Formula; Symmetry; System; Functional; Remark; Result; measured
TiCuAl4; I4/mmm, #139; -; r2SCAN; -; "density of electronic states g(E) within roughly 0.2 eV on either side of the Fermi level 0.813 states/eV per atom; intraband plasma frequency ωp (isotropic average) 4.472 eV; intraband plasma energy for polarisation parallel to the basal plane 4.025 eV; unscreened plasma frequency along c 5.253 eV; orientationally averaged ρλ figure of merit 10.16 10⁻¹⁶ Ω m²; ρλ figure of merit for basal-plane transport 12.98 10⁻¹⁶ Ω m²"; -
TiFe; Pm-3m; on the lattice of TiRe; r2SCAN; doubtful; "density of electronic states g(E) within roughly 0.2 eV on either side of the Fermi level 0.824 states/eV per atom; Fermi velocity averaged over the Fermi surface 4.018 10⁵ m/s; near-EF spin polarization -33.44 %; highest spin moment of any atom 2.316 μ_B"; -
AlB2P3; Imm2; -; PBE; -; bulk modulus B0 125 GPa; -
TaV2B6; R-3m, #166; -; PET-OMAD-S (machine-learned potential); -; "Hill shear modulus 214.1 GPa; Young's modulus (Voigt–Reuss–Hill average) 505.1 GPa; highest Γ-point phonon frequency of the simulation cell 941.5 cm^-1; enthalpy of mixing ΔH_mix from the P6/mmm end members TaB2 and VB2 21.16 meV/atom; Poisson's ratio from the Hill-averaged bulk and shear moduli 0.179; vL (polycrystal) 8.366 km/s"; -
cubic rhenium trioxide; -; at 10 gigapascals; PBEsol; -; volume 13 Å^3/atom; ReO3 (Pm-3m) at ambient pressure: volume 13.02 Å³/atom (diffraction)
InGa2AlP4; P-4m2, #115; -; GLLB-SC; -; hole effective mass mh* harmonically averaged over directions 0.278 m0; -
yttrium nickel borocarbide; I4/mmm, #139; -1% (001) biaxial strain; PBEsol; -; strain perpendicular to the (001) plane 1.039 %; -
Cs2GeH6; Fm-3m, #225; -; LDA; -; volume 16 Å^3/atom; -
3R-CuRhO2; -; +0.8% (0001) biaxial strain; r2SCAN; -; "unit-cell parameter a 3.114 Å; c 16.97 Å; ρ 6.938 g/cc; average nearest-neighbor distance 1.887 Å; shortest Rh–neighbor distance in the first coordination shell 2.056 Å; d_max from Rh to its first coordination shell 2.056 Å"; unstrained CuRhO2 (R-3m): a = 3.075, c = 17.165 Å (diffraction)
B2NP; P-4m2, #115; -1% axial strain in the [001] direction; r2SCAN; -; volume 9 Å^3/atom; -
RbKF2; P4/mmm, #123; -; PET-OMAD-S (machine-learned potential); -; volume 21 Å^3/atom; -
cadmium oxide; Fm-3m, #225; +0.8% axial strain in the [111] direction; PBE+D3(BJ); -; density of electronic states g(E) within roughly 0.2 eV on either side of the Fermi level 0.040 states/eV per atom; -
A15 Ta3Sb; -; -; PBE; -; volume 19 Å^3/atom; volume 18.24 Å³/atom (diffraction)
Ti2CGe MAX phase; P63/mmc, #194; -1.5% axial strain in the [0001] direction; MACE-MPA-0 (machine-learned potential); -; "E(ε) − E(0) 1.530 meV/atom; uniaxial stress (tension positive) -2.456 GPa"; -
B3 aluminum arsenide; -; -3% axial strain in the [110] direction; PBEsol; -; "vL (polycrystal) 5.875 km/s; S-wave velocity of the polycrystalline material 3.243 km/s; Debye characteristic temperature from elastic data 380.9 K"; "unstrained AlAs (F-43m): longitudinal speed of sound 5.7 km/s (approximate, derived from GaAs/AlAs superlattice line frequencies with elastic model, along growth axis, Raman folded acoustic phonons); unstrained AlAs (sphalerite, F-43m): Debye temperature 417 K"
C54 TiSi2; Fddd; -0.75% uniaxial strain along [010]; PBE; -; volume 14 Å^3/atom; unstrained TiSi2 (Fddd): volume 14.14 Å³/atom (diffraction)
ZrHfC; R3m, #160; -; PBEsol; -; volume 16 Å^3/atom; -
tetragonal magnesium fluoride; -; -; GLLB-SC; -; electron effective mass 0.60 m0; -
L12 Zr3Al; -; -; LDA; -; volume 20 Å^3/atom; volume 21.18 Å³/atom (diffraction)
macedonite (PTO); -; at 4 gigapascals; PBEsol; -; volume 12 Å^3/atom; PbTiO3 (P4mm) at ambient pressure: volume 12.63 Å³/atom (diffraction)
TaN; P-62m; -; MACE-MPA-0 (machine-learned potential); -; volume 11 Å^3/atom; volume 11.34 Å³/atom (diffraction)
TaSiC2; P3m1, #156; -; PET-OMAD-S (machine-learned potential); -; "C44 48.41 GPa; Poisson's ratio from the Hill-averaged bulk and shear moduli 0.321; vL (polycrystal) 6.243 km/s; S-wave velocity of the polycrystalline material 3.209 km/s; Debye characteristic temperature from elastic data 464.5 K"; -
rock-salt thallium(I) chloride; Fm-3m, #225; -; PBE0; -; calculated direct band gap 3.574 eV; TlCl (Pm-3m): smallest direct gap 3.42 eV
HgZnSTe; R3m, #160; -; PET-OMat-S (machine-learned potential); -; bulk modulus B0 45 GPa; -